Calculated properties

Zr3B4 (Immm) by DFT (LDA) (remark: doubtful: it includes the strain energy of another functional's geometry) => formation energy -0.88 eV per atom
Hf4Co (I4/m), at 6 GPa by DFT-PBEsol => lowest optical phonon at the zone centre (negative if imaginary) 52.76 cm⁻¹
LiZnPO4 (I-4) by PET-OMAD-S+D3(BJ) (machine-learned potential) => volume 11.5 Å³ per atom [measured: LiZnPO4 (Cc): volume = 11.97 Å³/atom (diffraction)]
β-Sn3N4 (P63/m) by HLE17 (remark: doubtful) => hole mass (harmonic mean over directions) 3.412 m_e